Computed values

[HSE03] VAsO5 [#31], P atom occupying an As lattice site (P_As), 1 in 4: calculated largest spacing between adjacent energy levels near the Fermi level = 2.662 eV, calculated HOMO-LUMO gap = 2.662 eV
[GGA-PBEsol] DyTaO4 [#13] (remark: not the ground state; doubtful: the cells may be in different spin or electronic states, so their differences needn't come from the stated change): average volume per atom = 12 Å^3/atom [lab value: volume = 12.36 Å³/atom (diffraction)]
[r2SCAN+SOC] Ba3P [#162], Sr atom occupying a Ba lattice site (Sr_Ba), 1 in 18: average DOS within approximately ±0.4 eV of the Fermi level = 1.060 states/eV per atom
[revTPSS] t-HfO2: calculated smallest direct gap = 4.777 eV [lab value: HfO2 (phase not stated): smallest direct gap = 5.9 eV]
[SevenNet-0+D3(BJ) (machine-learned potential)] InP (110), 8.4 Å film: surface energy γ = 0.7 J m⁻² [lab value: surface energy = 0.86 J/m² ((110) face, fracture surface energy)]
[r2SCAN+D4] brucite MgH2O2: calculated E_gap = 5.2 eV
[GGA-PBEsol] In2GaAlO6 [#146]: Ga3AlO6–In3AlO6 mixing energy (R3 endmembers as reference) = 7.726 meV atom⁻¹
[PBE0@PBE] quartz-type GeO2 (0001), 5.7 Å film: EA = 5.3 eV
[GGA-PBE] Ni [R-3m], neutral H interstitial, under +1.6% of biaxial strain in the (111) plane, 27-atom cell, from the pure elements: E_form = 0.1 eV
[rev-vdW-DF2] NaCl-type SnSe: average volume per atom = 27 Å^3/atom [lab value: volume = 27.27 Å³/atom (diffraction)]
[PET-MAD-S 1.6 (machine-learned potential)] rhombohedral Sb (0001), 7.4 Å film: surface energy γ = 0.2 J m⁻²
[PBE+D3(BJ)] AlGa3Se4 [P3m1]: cell parameter a = 3.765 Å, cell length c = 16.14 Å, density = 4.625 g/cm³, mean distance to the closest neighbouring atom = 2.468 Å, average nearest-neighbor distance around Al (CN = 4) = 2.468 Å
[GGA-PBEsol] YNbO4 [#13], Ti atom occupying an Y lattice site (Ti_Y), 1 in 4: net spin magnetic moment per cell = 1 μ_B
[GGA-PBEsol] Ba2CuO3 [Immm], (010) surface, 4.1 Å film: surface energy γ = 0.7 J m⁻²
[GGA-PBEsol] In5GaAs5Sb [P3m1], neutral Ga-on-In antisite (site 5 of 5), 48-atom cell, from the pure elements: E_form = -0.1 eV
[PET-MAD-S 1.6 (machine-learned potential)] Al2In4P2As3Sb [P1]: average volume per atom = 26 Å^3/atom
[r²SCAN] TiTaAl2 (110) [#47], 6.9 Å film: WF = 4.5 eV
[HSEsol] In2AlNP2 (11-20) [#156], 7.7 Å film: calculated smallest direct gap = 1.617 eV
[GGA-PBEsol] Cd2SnO4 (010) [#55], 10.0 Å film: EA = 5.3 eV
[LDA] SnGeSi [#156]: average DOS within approximately ±0.4 eV of the Fermi level = 0.098 states/eV per atom
[PBE0@PBE] zinc-blende GaN [F-43m], (110) surface, 8.0 Å film: ionization potential = 7.0 eV [lab value: GaN (P63mc): ionisation energy = 7.5 eV (p-type; sum of electron affinity and band gap)]
[PW91] 4H-Ag (0001) [#194], 7.2 Å film (remark: doubtful: it includes the strain energy of another functional's geometry): surface energy γ = 0.7 J m⁻² [lab value: Ag (Fm-3m): mean surface energy = 1.14 J/m²]
[LDA] GeSb2Te4, In atom occupying a Ge lattice site (In_Ge) in a sheet, 1 in 4 (remark: doubtful: it includes the strain energy of another functional's geometry): ΔE_sub = -0.2 eV
[r²SCAN] Cd2AsCl [P3m1], (11-20) surface, 4.4 Å film: calculated smallest direct gap = 2.417 eV